Simulation summary

## spinel iron(II,III) sulfide
r2SCAN results
volume: 17.3 Å³/atom
experiment: volume 17.20 Å³/atom (diffraction)

## cubic sodium tetrathiotantalate (Na3TaS4) [P-43m]
r2SCAN+rVV10 results
volume: 40.0 Å³/atom

## orthorhombic CuNbS3 [Pnma]
r2SCAN+rVV10 results
volume: 19.5 Å³/atom

## rhombohedral Li4Ni3GaGe2 [R3m]
r2SCAN results
volume: 12.0 Å³/atom

## TiVZnGa [F-43m]
r2SCAN results
volume: 14.8 Å³/atom

## orthorhombic trichloroisocyanuric acid (C3O3N3Cl3) [Pbcn]
r2SCAN+D4 results
volume: 15.8 Å³/atom

## tetragonal europium orthoniobate (EuNbO4) [I4_1/amd]
r2SCAN results
volume: 15.2 Å³/atom

## YMg3As3 [R3m]
r2SCAN+rVV10 results
volume: 23.8 Å³/atom

## HgZn(SCN)4 [I-4]
r2SCAN results
volume: 20.3 Å³/atom
experiment: volume 19.51 Å³/atom (293 K, diffraction)

## SrPbKr2F6 [Fm-3m]
r2SCAN results
volume: 19.0 Å³/atom

## orthorhombic ordered Cs1.5K0.5S [Imm2]
r2SCAN results
volume: 60.1 Å³/atom

## trigonal hydrogen silsesquioxane (H2Si2O3) [P321]
PBE results
volume: 18.2 Å³/atom
experiment: H2Si2O3 (R-3): volume 12.80 Å³/atom (29 K, diffraction)

## Cs2CuAuBr6 [I4/mmm]
r2SCAN+rVV10 results
volume: 31.4 Å³/atom

## trigonal Co3GeSi2 [P3]
r2SCAN results
volume: 11.0 Å³/atom

## orthorhombic rubidium germanium bromide (RbGeBr3) [Imma]
r2SCAN+rVV10 results
volume: 32.2 Å³/atom
experiment: RbGeBr3 (Pna21): volume 34.80 Å³/atom (diffraction)

## rhombohedral DyTmCO [R3m]
r2SCAN results
volume: 14.8 Å³/atom

## Mg3OsH6 [Amm2]
r2SCAN results
volume: 10.4 Å³/atom

## monoclinic Mn3Sb2As [C2/c]
r2SCAN results
volume: 20.2 Å³/atom

## Li2Fe5S8 [P1]
r2SCAN results
volume: 20.4 Å³/atom

## Mg2In5Ga [P4mm]
PBE results
volume: 24.6 Å³/atom

## CaBe2Ge2-type YIr2Si2
r2SCAN+rVV10 results
volume: 16.5 Å³/atom
experiment: volume 16.12 Å³/atom (293 K, diffraction)

## monoclinic Li2ZrV2O5 [C2/c]
r2SCAN results
volume: 9.6 Å³/atom

## UNi4Si [Cmmm], no spin
r2SCAN results
volume: 13.0 Å³/atom

## trigonal Mn2Pt3(CN)6 [P-31m]
r2SCAN results
volume: 14.3 Å³/atom

## tetragonal LiCuFe2Se4 [I-4]
r2SCAN+rVV10 results
volume: 21.6 Å³/atom

## orthorhombic Li2MgSiS4 [Pmn2_1]
r2SCAN+rVV10 results
volume: 19.9 Å³/atom

## cubic Y2Tc2O7 [Fd-3m]
r2SCAN results
volume: 12.1 Å³/atom

## tetragonal CsSrCrF5 [I4/mmm]
r2SCAN+U+rVV10 results
volume: 16.6 Å³/atom

## LaRhAs [P63/mmc]
r2SCAN results
volume: 22.0 Å³/atom
experiment: LaRhAs (I41md): volume 21.84 Å³/atom (diffraction)

## VWB2 [Amm2]
r2SCAN results
volume: 9.7 Å³/atom

## orthorhombic Tl2Mn3Se4 [Ibam]
r2SCAN results
volume: 26.4 Å³/atom

## orthorhombic LaGdPdTe3 [Cmcm]
r2SCAN results
volume: 28.9 Å³/atom